DFT results

rhombohedral VSbO3 [R-3] by r2SCAN+rVV10 (remark: the magnetic order is undecided) -> net moment 0.00 μB per atom
rhombohedral LuBO3 (lutetium borate) [R-3c] by PBE0 -> energy of formation -3.13 eV per atom
tetragonal ScGeTe [P4/nmm] by r2SCAN meta-GGA -> logarithmic mean energy of the phonons that couple in r2SCAN 13.1 meV, London penetration depth without defects in r2SCAN 48 nm, coherence length without defects in r2SCAN 134 nm, spread of the superconducting gap over the Fermi surface in r2SCAN 64 %, product of λ and the phonons' mean square energy in r2SCAN 186 meV²
RhIrSe3 [P21/c] by r2SCAN+rVV10 -> net moment 0.00 μB per atom
monoclinic ZnSc8Ti9N18 [C2/m] by r2SCAN meta-GGA -> bulk modulus 253 GPa
cubic CuGaAl [F-43m] by r2SCAN meta-GGA -> net moment 0.00 μB per atom
trigonal Bi2Ti2O7 (bismuth pyrotitanate) [P31] by r2SCAN meta-GGA -> net moment 0.00 μB per atom
tetragonal PbGa2Te4(100) slab [I422] by r2SCAN+rVV10 -> surface energy 0.28 J/m²
tetragonal LiY2MgSn2Bi2 [P-4m2] by r2SCAN+rVV10 -> shear modulus 40 GPa, Young's modulus 96 GPa
triclinic Fe3Al2Si3 [P-1], temperature: 300 by Boltzmann equation in PET-MAD, on a structure that the potential relaxed and DFT didn't -> share of the lattice thermal conductivity that is tunnelling between modes at 300 K by the Boltzmann equation in a learned potential 4.09 %, share of the heat-carrying phonons' scattering that is by four-phonon collisions at 300 K by the Boltzmann equation in a learned potential 3.5 %, free path beyond which half of the heat is carried at 300 K by the Boltzmann equation in a learned potential 38.8 nm, lattice thermal conductivity along a at 300 K by the Boltzmann equation in a learned potential 9.53 W/(m K), lattice thermal conductivity along b at 300 K by the Boltzmann equation in a learned potential 10.47 W/(m K), lattice thermal conductivity along c at 300 K by the Boltzmann equation in a learned potential 9.36 W/(m K)
cubic Ba2GaTaO6 [Fm-3m] by HSE06 hybrid DFT -> calculated band gap 5.58 eV
hexagonal BaAlGe [P63/mmc], spin-orbit: if heavy by linear response in r2SCAN -> electron-phonon coupling λ 1.35
orthorhombic CdZnGa3As3S2 [Pmn21] by r2SCAN meta-GGA -> density 4.97 g/cm³, energy above competing phases 17 meV/atom, cohesive energy 3.17 eV/atom
V3SbO10 [P4/n] by r2SCAN, of the electrons alone, at long wavelengths -> birefringence 0.273, refractive index 2.513
triclinic Rb10Ca2O7 [P1] by r2SCAN meta-GGA -> energy of formation -1.46 eV per atom
Zr3Al [Pm-3n] by r2SCAN meta-GGA -> density 5.86 g/cm³, energy above competing phases 53 meV/atom, cohesive energy 5.42 eV/atom, states at Fermi level 0.92 per eV per atom [experimental value: Zr3Al (Pm-3m): density 5.971 g/cm³ (X-ray density)]
monoclinic La2RuN3(041) slab [C2/c] by r2SCAN+rVV10 -> work function 3.17 eV
half-Heusler ZrIrAs by r2SCAN meta-GGA -> volume 19.1 Å³ per atom
orthorhombic TiGe7O16 [Fmmm] by HSE06 hybrid DFT -> volume 9.4 Å³ per atom
Na2NiTiO4 [C2/c] by r2SCAN+U, with HSE06's ε∞ -> static permittivity 16.9
trigonal CaPb5(20-21) slab [P-3m1] by r2SCAN meta-GGA -> surface energy 0.38 J/m²
MgGa2GeP4 [I-42m] by HSE06 hybrid DFT (remark: with a line 92% as strong at 367 cm⁻¹) -> frequency of the strongest infrared line in HSE06 389 cm⁻¹
Ga(IO3)3 [P63] by HSE06+D3 -> calculated least direct gap 5.02 eV, density 5.34 g/cm³, energy above competing phases -35 meV/atom [experimental value: optical gap 3.94 eV (at an unstated temperature, by optical measurement)]
trigonal Al4V2O11 [P321], temperature: 300 by Boltzmann equation in r2SCAN+D4 -> mean lattice thermal conductivity at 300 K by the Boltzmann equation in r2SCAN 8.67 W/(m K), lattice thermal conductivity in r2SCAN with dispersion forces at 300 K in the worst direction 2.03 W/(m K), ratio of the best direction's lattice thermal conductivity to the worst's at 300 K by the Boltzmann equation in r2SCAN 5.90, mean width of the phonons, as a share of their frequency, in r2SCAN with dispersion forces at 300 K 1.3 %, share of the lattice thermal conductivity that is tunnelling between modes at 300 K by the Boltzmann equation in r2SCAN 4.48 %